DFT results

Sc4PdPt3Zn2 [Cm]; HISS; V/N 18 A^3/atom
θ-Al2O3; rigid-ion Morse (force field); V/N 9 A^3/atom [expt.: volume 9.37 Å³/atom (diffraction)]
rhombohedral F6HgNa3 [R3], at p = 8 GPa; BLYP; V/N 13 A^3/atom
cubic AgCdZr6 [Pm-3]; r2SCAN meta-GGA; V/N 22 A^3/atom
2H-AlAuO2; HSE12s; V/N 11 A^3/atom
VCrNi8 [P4/m], +2.4% biaxial strain in the (001) plane; optB86b-vdW; V/N 11 A^3/atom
trigonal Al2As3In [P3m1]; DFT-LDA; V/N 24 A^3/atom
triclinic AsNa2PS4 [P1], uniaxial strain ε = +2% along [001]; r2SCAN meta-GGA; V/N 24 A^3/atom
hexagonal BCNa [P63/mmc], -1.5% isotropic strain within the (0001) plane; r2SCAN+D3(BJ)-ATM; V/N 9 A^3/atom
TaWSi2C4 [P3m1]; AM05; V/N 12 A^3/atom
cubic HfIrSn [F-43m]; HSE06 hybrid DFT; V/N 21 A^3/atom
monoclinic Bi3GaSeTe5 [Pm]; r2SCAN+rVV10; V/N 33 A^3/atom